GaAl4P5 (Cmc2_1) was studied in r2SCAN+rVV10, where its volume equals 20.4 Å³ per atom.

Within r²SCAN, Ca2Mg(CO3)3 (Pnma) is found to have a volume of 11.9 Å³ per atom.

InSbS (C2/m) was studied in r2SCAN+rVV10, where its volume equals 29.5 Å³ per atom.

Within r2SCAN+rVV10, Cd2ZnBe7Te10 (P-4m2) is found to have a volume of 25.2 Å³ per atom.

Within r2SCAN+rVV10, Ba3NTe (P6_3/mmc) is found to have a volume of 31.5 Å³ per atom.

Within r²SCAN, rock salt GaN (Fm-3m) is found to have a volume of 9.4 Å³ per atom. In the lab, GaN (P63mc) shows a volume of 11.52 Å³/atom (diffraction).

NiAs-type NbS (P6_3/mmc) was studied in r²SCAN, where its volume equals 15.6 Å³ per atom. As measured, NbS (P63/mmc) has a volume of 15.42 Å³/atom (diffraction).

Within HSE06+D3, TmLuO3 (R-3) is found to have a volume of 13.4 Å³ per atom.